Simulation summary

Compound	Symmetry	System	measured	Functional	Remark	Result
orpiment (As₂S₃)	P2₁/c	-	band gap = 2.7 eV (monoclinic alpha (orpiment), optical absorption)	HISS	-	calculated electronic band gap 3.2 eV
alpha-SnS	Pnma	-	band gap = 1.1 eV	HSE06 hybrid DFT	-	calculated electronic band gap 1.4 eV
trigonal Zn₅BeSe₆	P3m1	-	-	DFT (PBEsol)	-	lowest Γ-point phonon frequency excluding acoustic modes (imaginary reported as negative) 33.75 cm⁻¹; average electronic part of the relative permittivity 7.014; long-wavelength index of refraction (isotropic average) 2.648; Δn (ne − no) 0.036
hexagonal Ni₂Gd₂GeSi	P6̄m2	-	-	PET-OMat-S (machine-learned potential)	without LO-TO splitting	maximum zone-center phonon frequency (no LO-TO splitting) 312 cm⁻¹
rhombohedral Ga₅InNP₄As	R3	-	-	GFN1-xTB (tight binding)	-	incompressibility 70 GPa
VAu5	P2/m	-	-	DFT (PBEsol)	-	near-Fermi-level density of states (DOS, window half-width ≈ 0.4 eV) 0.693 states/eV per atom; isotropic shear modulus μ (Hill approximation) 36.52 GPa; E_VRH 102.1 GPa; largest on-site spin moment 2.333 μB; Poisson's ratio (Voigt–Reuss–Hill average) 0.398; isotropic aggregate VP 3.538 km/s
Na2CdI4	Cmmm	-	-	PBEsol+D3(BJ)	-	S-wave velocity of the polycrystalline material 1.429 km/s; elastic-constant Debye temperature TD 147.6 K
TaNbPd2	P4/mmm	-	-	RPA@r²SCAN	-	ΔE_mix vs. P4/mmm NbPd and P4/mmm TaPd -17.06 meV/atom
monoclinic ZrTe₂S₆	C2/m	-	-	DFT-LDA	doubtful: it includes the strain energy of another functional's geometry	ΔHf -0.6 eV per atom
LaYSn2	P4/mmm	-	-	PET-OMat-S (machine-learned potential)	-	lowest Γ-point phonon frequency excluding acoustic modes (imaginary reported as negative) 59.49 cm⁻¹
hexagonal Ag₃Cu₂La	P6/mmm	on the lattice of LaPt2Ag3	-	HSE03+SOC	-	near-Fermi-level density of states (DOS, window half-width ≈ 0.2 eV) 0.474 states/eV per atom
A15 SnTa₃	-	-1.2% biaxial strain in the (001) plane	unstrained SnTa3 (Pm-3n): volume = 18.36 Å³/atom (diffraction)	PET-OMat-S (machine-learned potential)	-	average volume per atom 19 Å³/atom
chalcopyrite BeSiN2	I-42d	-	BeSiN2 (Pna21): volume = 8.36 Å³/atom (diffraction)	r2SCAN meta-GGA	-	average volume per atom 8 Å³/atom
trigonal Zn₄Be₄S₇Se	P3m1	-	-	HSE06 hybrid DFT	-	calculated direct band gap 4.117 eV
tetragonal AlWMo	I4mm	-	-	AM05	-	near-Fermi-level density of states (DOS, window half-width ≈ 0.2 eV) 0.772 states/eV per atom; average Fermi velocity 3.504 10⁵ m/s
tetragonal NiKF₂Cl₂	P4/mmm	on the lattice of KTiF2Cl2	-	r²SCAN+SOC	-	near-Fermi-level density of states (DOS, window half-width ≈ 0.2 eV) 0.238 states/eV per atom